Computed values

GFN1-xTB (tight binding) gives ZrMoS4 [P-6m2] (-1.6% uniaxial strain along [0001]) (remark: doubtful: it relaxed to a cell whose proportions differ from the given one's by over 8%) a volume per atom of 19.2 Å^3/atom.
r²SCAN+D3(BJ) predicts that InGaS3 [R-3] (+1.5% uniaxial strain along [0001]) has a volume per atom of 20.1 Å^3/atom.
In the lab, unstrained CaAgAs (P-62m) shows a volume of 21.32 Å³/atom (diffraction). PET-MAD-S 1.6 (machine-learned potential) predicts that CaAgAs [P-62m] (+0.8% biaxial strain in the (0001) plane) has a volume per atom of 21.6 Å^3/atom.
PBE predicts that Nb2VNi9 [P63mc] has a volume per atom of 12.2 Å^3/atom.
Measurements on unstrained Y3Au3Sb4 (I-43d) find a volume of 23.66 Å³/atom (diffraction). r2SCAN gives Y3Au3Sb4 [I-43d] (-1.2% biaxial strain in the (001) plane) a volume per atom of 24.0 Å^3/atom.
Experiment gives unstrained NiF2 (P42/mnm) a volume of 11.11 Å³/atom (diffraction). PBEsol gives rutile-type NiF2 (+3% biaxial strain in the (001) plane) (remark: doubtful) a volume per atom of 10.9 Å^3/atom.
SevenNet-l3i5 (machine-learned potential) gives ordered In0.5Al0.5 [R-3m] (at 2 GPa) a volume per atom of 21.1 Å^3/atom.
In the lab, CuGaS2 (I-42d) shows a volume of 18.72 Å³/atom (diffraction). PBE gives CuGaS2 [Pmn21] a volume per atom of 19.4 Å^3/atom.
r2SCAN predicts that ordered Sn1.5Ge1.5As4 [R-3m] (at 1 GPa) has a volume per atom of 24.2 Å^3/atom.
Experiment gives AgGaTe2 (I-42d) a volume of 29.51 Å³/atom (diffraction). PET-OMat-S (machine-learned potential) predicts that AgGaTe2 [Fdd2] has a volume per atom of 31.7 Å^3/atom.
In the lab, PtSi (Pnma) shows a volume of 14.95 Å³/atom (diffraction). MACE-MPA-0 (machine-learned potential) gives MnP-type PtSi a volume per atom of 15.2 Å^3/atom.
GFN1-xTB (tight binding) predicts that W2Mo2Se7Te [Cm] (+0.75% biaxial strain in the (100) plane) (remark: doubtful: it relaxed to a cell whose proportions differ from the given one's by over 8%) has a volume per atom of 19.6 Å^3/atom.
PBE predicts that ordered PtGe0.25Si0.75 [Pm] (-1.2% biaxial strain in the (100) plane) has a volume per atom of 15.6 Å^3/atom.
PBEsol gives Rb2InAlSe4 [I-42m] a volume per atom of 28.6 Å^3/atom.
PBE+U predicts that K2CaCo2F8 [R-3m] has a volume per atom of 17.2 Å^3/atom.
PET-OMAD-S (machine-learned potential) predicts that ordered Hf0.4Ti0.6N [Immm] (-1.5% biaxial strain in the (010) plane) has a volume per atom of 10.0 Å^3/atom.